Simulation summary

crystal  symmetry  case  functional  result  experiment
ordered Sc₀.₅Al₀.₅N  #33  -  r2SCAN meta-GGA  high-frequency relative permittivity 5.36; lowest zone-center optical phonon frequency 164 1/cm; ω_max(Γ) with LO–TO splitting 843 1/cm  -
KIn₂PTe₂  #115  -  r2SCAN+rVV10  E_form -0.7 eV per atom  -
ErNi2P2  I4/mmm  (001) surface, no spin  r2SCAN meta-GGA  work function φ 2.9 eV  -
NaAlSi₃As₂  #160  -  r2SCAN meta-GGA  E_form -0.3 eV per atom  -
Ca₂YN₂  #166  -  r2SCAN meta-GGA  E_form -1.3 eV per atom  -
ZrO₂  #61  -  HSE06 hybrid DFT  computed minimum direct energy gap 5.44 eV  ZrO2 (monoclinic, P21/c): smallest direct gap 5.3 eV (electron energy loss spectroscopy)
HfNb2Cu  P4/nmm  -  r2SCAN meta-GGA  volume 17 A^3/atom  -
Li₅Sc₄TaIr₄HgSn₅  #82  -  r2SCAN meta-GGA  volume 17 A^3/atom  -